Simulation summary

In-Au-Sn compound In2Au2Sn in P21/m by DFT-PBEsol => volume 24 Å³/atom
ZrSHBr in R3m by r²SCAN+D3(BJ) => volume 18 Å³/atom
Co-Ni-Pt-Cu compound Co2Ni5Pt3Cu6 in P1 by MACE-MPA-0 (machine-learned potential) => volume 12 Å³/atom
PbFCl-type cerium oxychloride in P4/nmm by MS0 => volume 19 Å³/atom; vs experiment: volume 19.08 Å³/atom (diffraction)
Ga3Al2P4Sb in Cm by DFT-HSE06 => volume 22 Å³/atom
Ta-Nb-Mo-Mn compound TaNbMoMn in F-43m by DFT-r2SCAN => volume 15 Å³/atom
AuRhGeSe4 in Imma by DFT-r2SCAN => volume 22 Å³/atom
Ir16NiPt in C2/m by GFN1-xTB (tight binding) => volume 15 Å³/atom
Cs3RbAu4O4 in Imm2 by DFT-HSE06 => volume 27 Å³/atom
Sr2Sn3O8 in C2/m by MACE-MPA-0 (machine-learned potential) => volume 15 Å³/atom
Pt-Cu compound Pt4Cu5 in I4/mmm by DFT-r2SCAN => volume 13 Å³/atom
Fe-Co-Pt-Ni compound Fe2Co2PtNi in P-3m1 by PET-OMat-S (machine-learned potential) => volume 12 Å³/atom
LaIrIn4 in Pmma by DFT-r2SCAN => volume 24 Å³/atom
Pt-Cu compound Pt5Cu in Cmmm by DFT-r2SCAN => volume 15 Å³/atom
Sc2CoSi2 in C2/m by MACE-MPA-0 (machine-learned potential) => volume 16 Å³/atom
Ta-Mo-Rh compound TaMoRh8 in Cmmm by DFT-PBEsol => volume 14 Å³/atom
V-Au compound V3Au2 in I4/mmm by DFT-PBEsol => volume 15 Å³/atom
Mo8CP3 in P422 by DFT-PBEsol => volume 13 Å³/atom
Y-Pd-Al compound Y5PdAl4 in P4/mmm by DFT-PBEsol => volume 22 Å³/atom
Ag-Cu-Al compound AgCu2Al in Pmmn by DFT-PBEsol => volume 13 Å³/atom
Sr-Pd-Al compound Sr3Pd7Al2 in R-3m by DFT-r2SCAN => volume 19 Å³/atom
Sn4SeSTe2 in Pm by optB88-vdW => volume 31 Å³/atom
Nb-V-Fe compound NbVFe2 in P4/mmm by DFT-PBEsol => volume 12 Å³/atom
Ba-Rh-Pt-In compound BaRhPtIn2 in P4/nmm by PET-OMat-S (machine-learned potential) => volume 25 Å³/atom